According to PBEsol, a neutral S-on-Se antisite in a sheet of Ge2SSe (36-atom cell, from the pure elements) has an energy of formation of -0.17 eV.
At the PBE level, a 2D sheet of Bi2Sb2SeS2Te3 shows a Γ-point frequency of the computational cell's topmost phonon branch of 227.6 cm^-1 and a mixing enthalpy ΔH_mix with respect to Bi2Sb2Se3Te3 and Bi2Sb2S3Te3 in the same 2D structure of -1.496 meV/atom.
According to PBE, the (11-20) hcp Cu surface (d_slab = 7.7 Å) has an E_surf of 1.53 J/m². In the lab, Cu (Fm-3m) shows a mean surface energy of 1.7 J/m² (solid-vapor).
At the MACE-MPA-0+D3(BJ) (machine-learned potential) level, a 2D sheet of rhombohedral Sb2SSeTe in R3m, No. 160 (2 layers thick) shows a cleavage energy of 0.49 J/m².
At the r2SCAN level, a neutral Ru-on-Ni antisite in RuPd2NiGe2 in P-4m2 (24-atom cell, from the pure elements) shows an energy of formation of 1.31 eV.
According to PET-MAD-S 1.6 (machine-learned potential), neutral Mg_i in tetragonal Pb2Mg3As2O2 in I4/mmm, No. 139 (36-atom cell, chemical potentials of the pure elements) has an energy of formation of 1.44 eV.
At the PBEsol level, the (010) monoclinic In2GaAl2As5 surface in Cm, No. 8 (d_slab = 8.3 Å) shows an E_vac − E_VBM of 5.13 eV.
According to PET-OMat-S (machine-learned potential), Pb_Al in hexagonal LuAl3 in P63/mmc, No. 194 (1/18 substitution) has an energy of substitution of 1.10 eV.
At the PBEsol level, hexagonal TiTaSi2 in P-6m2, No. 187 shows a near-Fermi-level density of states (DOS, window half-width ≈ 0.4 eV) of 0.495 states/eV per atom.
According to HSE06@PBE, a sheet of WMoS4 in C2/m (3 layers) has an electron affinity (EA) of 3.87 eV.
At the LDA level, Al_Ga (site 5 of 6) in triclinic Ga3As2Bi in P1, No. 1 (1/12 substitution) (remark: doubtful: it includes the strain energy of another functional's geometry) shows an energy of substitution of -0.16 eV.
According to PBEsol, Cu substituting for Ag in Ta6AuAg in Pm-3 (1 in 4) has an energy of substitution of -0.53 eV.
At the HSE06@PBE level, rhombohedral ordered Zn0.5Cd0.5Se in R3m, No. 160 shows a calculated minimum vertical band gap of 1.583 eV. In the lab, Zn0.5Cd0.5Se (alloy, F-43m) shows a band gap of 2.1 eV (experimental value quoted from Adachi's 2009 compilation).
At the PET-OMAD-S (machine-learned potential) level, InGa2AlAs4 in Cm shows a ΔH_f of -0.29 eV per atom.
According to PBE, monoclinic In2GaAlSb4 in Cm, No. 8 has a crystal density of 5.094 g/cm^3, a mean nearest-neighbour distance of 2.737 Å, an a-axis length of 15.05 Å, a unit cell dimension b of 4.541 Å, a cell length c of 7.880 Å and an interaxial angle β in the conventional cell of 99.94 degrees.
According to HSE03, a 2D sheet of rhombohedral SnBiSbTe4 in R3m, No. 160 (layer count 1) has a calculated minimum vertical band gap of 1.006 eV.
According to PBEsol, orthorhombic InGa3As3P in Amm2, No. 38 (remark: doubtful: the gap is so narrow that the bands may be crossed or inverted) has a calculated E_gap of 0.04 eV.
At the RPBE level, a thin film exposing the (001) face of MnP (approx. thickness 9 Å, As instead of the outermost P) shows a work function of 4.69 eV.
According to HSE06, the (110) tetragonal Pb4CdTe5 surface in I4/m, No. 87 (d_slab = 14.2 Å) has an electron affinity (EA) of 3.63 eV.
At the PBE level, trigonal Mg3SSeTe in P3m1, No. 156 shows an a-axis length of 4.277 Å and a cell length c of 10.55 Å.
At the PBE level, orthorhombic TaWMo in Fmm2, No. 42 shows a cell volume per atom of 16.6 Å³ per atom.
At the MACE-MPA-0 (machine-learned potential) level, neutral Vac_In in trigonal ordered In0.5Al0.5N in P3m1, No. 156 (36-atom cell, chemical potentials of the pure elements) shows an energy of formation of 4.93 eV.
According to PBEsol, the (001) monoclinic Ni2Cu3 surface in C2/m, No. 12 (d_slab = 3.9 Å) has an E_surf of 2.72 J/m².
At the r2SCAN level, a thin film exposing the (111) face of Be2B (~11 Å thick) shows a near-Fermi-level density of states (DOS, window half-width ≈ 0.2 eV) of 0.289 states/eV per atom.